DFT results

With DFT (PBE), we obtain for PdAuAl4 (R-3m) (pressure: 7.5 GPa) a density of states within about 0.2 eV of the Fermi level of 0.333 states/eV per atom. Calculations on ordered InTe0.25Se0.25S0.5 (Pm) with MACE-MPA-0 (machine-learned potential) (remark: doubtful: it relaxed to a cell whose proportions differ from the given one's by over 8%) yield a lowest optical phonon at the zone centre (negative if imaginary) of 32.98 cm⁻¹. Calculations on wurtzite CdS (P63mc) (+2% axial strain along [11-20] at fixed cross-section) with DFT (PBEsol) yield a lowest optical phonon at the zone centre (negative if imaginary) of 45.75 cm⁻¹. With PBE+D3(BJ), we obtain for AlBN2 (P-6m2) (pressure: 8 GPa) a change in volume of -15.33 %. Experimentally, Ni2In (P63/mmc) has a volume of 12.97 Å³/atom (diffraction). With DFT (PBEsol), we obtain for hexagonal Ni2In (P63/mmc) a volume of 13.5 Å³ per atom. With DFT (PBEsol), we obtain for MgZnO2 (R-3m) (-1.5% biaxial strain in the (0001) plane) an energy relative to the unstrained cell of 4.889 meV/atom and a mean in-plane stress, positive in tension of -5.499 GPa. With DFT (PBEsol), we obtain for LaYAl2O6 (R32) (uniaxially strained by +1.2% along [0001]) an energy relative to the unstrained cell of 1.509 meV/atom and a uniaxial stress, positive in tension of 4.003 GPa. With r2SCAN meta-GGA, we obtain for AlGaB2N4 (Amm2) a calculated smallest direct gap of 3.710 eV. In experiments on unstrained SrCO3 (Pnma), the volume is 12.95 Å³/atom (diffraction). With SevenNet-l3i5+D3(BJ) (machine-learned potential), we obtain for calcite-type SrCO3 (R-3c) (uniaxially strained by -3% along [1-100]) a volume of 14.4 Å³ per atom. Calculations on beta-CrPO4 (Cmcm) with SCAN (remark: not the ground state) yield a magnetic moment of 0.50 μB per atom. As measured, InSb (F-43m) has a volume of 33.98 Å³/atom (diffraction). Calculations on InSb with r2SCAN meta-GGA yield a volume of 35.0 Å³ per atom. With DFT (PBEsol), we obtain for Ga7P3Sb4 (R3m) a lattice constant a of 4.124 Å, a lattice constant c of 70.80 Å, a density of 5.103 g/cm³ and a mean distance to the nearest neighbour of 2.468 Å. With DFT (PBE), we obtain for LaYAu2Bi4 (P4mm) a formation energy of -0.57 eV per atom. Calculations on CsRbSnF6 (P3m1) with GW (G0W0 from PBE) yield a calculated band gap of 9.31 eV. Calculations on InGa2AlO6 (R3) (R3 order with 23% unlike pairs) with DFT-LDA (remark: doubtful: it includes the strain energy of another functional's geometry) yield an energy relative to the R3 order with 54% unlike pairs of 3.974 meV/atom. With DFT (PBE), we obtain for ordered Mg0.4Zn0.6O (R-3m) (uniaxially strained by +1% along [11-20]) a lattice constant c of 37.18 Å, a density of 5.390 g/cm³, a mean distance to the nearest neighbour of 2.134 Å, a shortest distance from Mg to its first shell of neighbours of 2.115 Å, a longest distance from Mg to its first shell of neighbours of 2.151 Å and a mean transverse strain of -0.267 %. Calculations on Ge2Bi2S2Te3 (Cm) with PBE0@PBE yield a calculated band gap of 1.72 eV. In the lab, BN (hexagonal (layered), P63/mmc) shows a smallest direct gap of 6.42 eV (film, 300 K, photocurrent excitation spectroscopy). Calculations on h-BN (P63/mmc) (uniaxially strained by +1.5% along [1-100]) with DFT-LDA yield a calculated smallest direct gap of 3.127 eV. Calculations on ordered Ge0.5Si2.5N4 (Pm) (+0.8% isotropic strain within the (001) plane) with DFT (PBEsol) yield an energy relative to the unstrained cell of 1.900 meV/atom and a mean in-plane stress, positive in tension of 3.504 GPa. With HSE06@PBE, we obtain for KBiHf2O6 (Amm2) (started as Amm2) a calculated smallest direct gap of 5.260 eV. With DFT (PBEsol), we obtain for ordered K1.5Na1.5Cu3As2 (Cm) a hole mass (harmonic mean over directions) of 0.509 m_e. Calculations on Al3PAsSb (P3m1) (uniaxially strained by -1% along [11-20]) with GW (G0W0 from PBE) yield a calculated smallest direct gap of 1.099 eV. With DFT (PBE), we obtain for Ti3Fe6Sn2C (P-3m1) a density of states within about 0.4 eV of the Fermi level of 0.564 states/eV per atom. With r2SCAN+rVV10, we obtain for Pb2SnTiO6 (Amm2) (remark: doubtful) a hole mass (harmonic mean over directions) of 0.719 m_e. With MACE-MPA-0 (machine-learned potential), we obtain for Ni2GeSi (Pmc21) (+1.2% biaxial strain in the (001) plane) a volume of 13.0 Å³ per atom. With DFT (PBEsol), we obtain for MgZnGe2O6 (R3) (+2.4% uniaxial strain along [11-20], other dimensions held) a hole mass (harmonic mean over directions) of 2.261 m_e, an energy relative to the unstrained cell of 5.637 meV/atom and a uniaxial stress, positive in tension of 8.009 GPa. With DFT (PBE), we obtain for CdSnSSe (P4/mmm) an elastic constant C13 of 27.75 GPa, an elastic constant C33 of 122.1 GPa, an elastic constant C44 of 20.59 GPa, a Poisson's ratio (Hill average) of 0.297, a longitudinal speed of sound in a polycrystal of 3.971 km/s and a transverse speed of sound in a polycrystal of 2.134 km/s. With DFT (PBEsol), we obtain for ordered BaZr0.5Ti0.5O3 (P4/mmm) (+1% isotropic strain within the (100) plane) a lowest optical phonon at the zone centre (negative if imaginary) of -307.2 cm⁻¹. With DFT (PBEsol), we obtain for Ca5As3H (P63/mcm) (+1% isotropic strain within the (0001) plane) a volume of 22.5 Å³ per atom. With DFT (PBE), we obtain for Ho2Co3Ga9 (Cmcm) a volume of 15.8 Å³ per atom. Calculations on ordered Hf0.5Zr0.5O2 (Pc) (-0.75% isotropic strain within the (100) plane) with PET-OMAD-S (machine-learned potential) yield an energy relative to the unstrained cell of 1.538 meV/atom and a mean in-plane stress, positive in tension of -2.848 GPa. Experimentally, unstrained GaSe (R3m) has a band gap of 2.0 eV. Calculations on γ-GaSe (R3m) (+1.5% biaxial strain in the (0001) plane) with PBEsol0 yield a calculated smallest direct gap of 1.597 eV.